Computed values

ordered InSe₀.₅S₀.₅ in R3m, no. 160
functional: PET-MAD-S 1.6+D3(BJ) (machine-learned potential)
elastic constant C44: 10.64 GPa
Poisson's ratio (Hill average): 0.276

CuO in P42/mmc, (101) surface, 10.2 Å film
functional: PBE+D3
density of states within about 0.2 eV of the Fermi level: 0.615 states/eV per atom

FeNiB2 in Pmn21, (010) surface, 15.6 Å film
functional: PBEsol
remark: doubtful: it includes the strain energy of another functional's geometry
surface energy: 2.81 J/m2

Ga2TeSe in P3m1, neutral Se-on-Te antisite (site 1 of 2), 32-atom cell
functional: HSE06@PBE
theoretical widest gap near the Fermi level: 0.791 eV
theoretical gap between filled and empty levels: 0.791 eV
lab value: GaTe0.5Se0.5 (alloy, monoclinic, C2/m): band gap 1.8 eV (nanostructure, photoluminescence)

Ni₂V, film with its surfaces parallel to the (010) planes, around 7 angstroms thick, outermost vanadium swapped out for chromium
functional: AM05
net magnetic moment: 0.49 μB/atom

TlRbO in P4/nmm, no. 129
functional: PBEsol
lattice constant a: 5.077 Å
lattice constant c: 7.175 Å
density: 5.493 g/cm³
mean distance to the nearest neighbour: 2.310 Å
shortest distance between two atoms: 2.067 Å

ZrHfN2 in P4/mmm, (110) surface, 9.0 Å film
functional: BLYP
work function: 2.25 eV

In₇PAs₆ in R3, no. 146, V_{As}× center (site 2 of 2), supercell size: 28 atoms, reference: pure elements
functional: PBEsol
formation energy: 2.49 eV

TiO₂(010) surface in Pnma, no. 62, 7.5 Å slab
functional: r2SCAN
electron affinity: 4.42 eV
lab value: TiO2 (phase not stated): electron affinity 4.1 eV

Al₃Cu in P3̄m1, no. 164
functional: PBE
density of states within about 0.2 eV of the Fermi level: 0.326 states/eV per atom
mean Fermi velocity: 10.05 10⁵ m/s

Al₂GaScO₆ in P1, no. 1
functional: PBEsol
theoretical band gap: 3.72 eV

O3-type CrNaS₂, I_{S} center, 1 in every 14 substituted
functional: PBEsol
substitution energy: 1.72 eV

Sn₂AuCu₂Ag(100) surface in I4mm, no. 107, 8.2 Å slab
functional: PBEsol
mean distance to the nearest neighbour: 2.622 Å
distance between the film's outermost nuclei: 6.388 Å
shortest distance between two atoms: 2.588 Å

In2AlAs3 in I-4m2
functional: MACE-MPA-0 (machine-learned potential)
volume: 27.4 Å³/atom

CrSi in P213
functional: LDA
density of states within about 0.2 eV of the Fermi level: 1.049 states/eV per atom

VWC₂ in Pmm2, no. 25, B_{C} center (next to 4 V and 2 W), x_B = 25%
functional: r2SCAN
density of states within about 0.4 eV of the Fermi level: 0.590 states/eV per atom
spin polarisation near the Fermi level: -24.80 %
net spin moment of the cell: 1.869 μB
largest spin moment on one atom: 0.610 μB